r²SCAN run on Ge₇Si₅ (R3, no. 146) finished: lattice parameter a = 6.787 Å, unit-cell edge length c = 19.43 Å
GGA-PBEsol run on GeSb₂Te₄ (GST124) (R3̄m, no. 166), Sn-for-Sb substitution (SnSb), 1 in 8 finished: lattice parameter a = 4.224 Å, unit-cell edge length c = 39.35 Å, mean distance between the dopant and its 6 nearest neighbours = 3.063 Å, change in cell volume per atom = 0.269 %
GGA-PBE run on B27 iron monoboride finished: lattice parameter a = 5.408 Å, unit-cell parameter b = 2.946 Å, unit-cell edge length c = 3.991 Å [observed: a = 5.51, b = 2.95, c = 4.06 Å (powder, room-temperature XRD, on the paper's own axes)]
r²SCAN run on Al2O3 (R3m) finished: lattice parameter a = 3.002 Å, unit-cell edge length c = 17.32 Å, ρ = 3.756 g/cm3, average distance from each atom to its closest neighbor = 1.863 Å, shortest interatomic distance d_min = 1.734 Å [observed: Al2O3 (phase not stated): density 3.9 g/cm³ (alumina)]
GGA-PBE run on InAlAsBi (Cm, no. 8) finished: lattice parameter a = 7.736 Å, unit-cell parameter b = 4.466 Å, unit-cell edge length c = 7.700 Å, ρ = 5.640 g/cm3, average distance from each atom to its closest neighbor = 2.607 Å, average bond length from As to its 4 closest atoms = 2.659 Å
GGA-PBEsol run on CaF2-type cobalt disilicide, As-for-Si substitution (AsSi), 1 in 16 finished: lattice parameter a = 5.329 Å, mean distance between the dopant and its 4 nearest neighbours = 2.313 Å, change in cell volume per atom = 0.911 %
r²SCAN run on TiTa₃Al₂C₂ (P3m1, no. 156), B-for-C substitution (BC) (next to 6 Ta), 1 in 8 finished: lattice parameter a = 3.077 Å, unit-cell edge length c = 13.90 Å, mean distance between the dopant and its 6 nearest neighbours = 2.196 Å, change in cell volume per atom = 0.589 %
GGA-PBEsol run on Ta₂MoCN₂ (Pm, no. 6) finished: lattice parameter a = 2.925 Å, unit-cell parameter b = 2.847 Å, unit-cell edge length c = 7.714 Å, ρ = 13.11 g/cm3, average distance from each atom to its closest neighbor = 2.203 Å, average bond length from Mo to its 6 closest atoms = 2.203 Å